DFT results

LiNi3Cu3Sn [Amm2], -2.4% biaxial strain in the (100) plane; SevenNet-0 (machine-learned potential); volume 12 Å³ per atom
Ag2InSn [P3m1]; r2SCAN meta-GGA (remark: doubtful: it includes the strain energy of another functional's geometry); formation energy 0.1 eV per atom
NiO [#36]; DFT (PBEsol); volume 10 Å³ per atom; vs measured: NiO (Fm-3m): volume 9.08 Å³/atom (diffraction)
Co₃Cu₃Cd₂N₂ [#115], (001) biaxial strain, ε = +1.6%; HSE03; magnetic moment 0.5 μB per atom
MgAlCH [#123], +1.5% uniaxial strain parallel to [110]; SevenNet-0 (machine-learned potential); energy relative to the unstrained cell 1.869 meV/atom; uniaxial stress, positive in tension 4.084 GPa
Cs₂NaAlH₆ [#225]; revTPSS; calculated smallest direct gap 3.321 eV
Mn2SiGe [P21], +3.38% shear strain between [100] and [010]; r2SCAN meta-GGA; magnetic moment 1.0 μB per atom; vs measured: unstrained MnSi0.5Ge0.5 (alloy, B20 cubic chiral, P213): saturation moment per atom 0.5 μB (high-field magnetization)
GdIr₃ [#166]; PET-OMat-S (machine-learned potential); lowest optical phonon at the zone centre (negative if imaginary) 20.84 cm⁻¹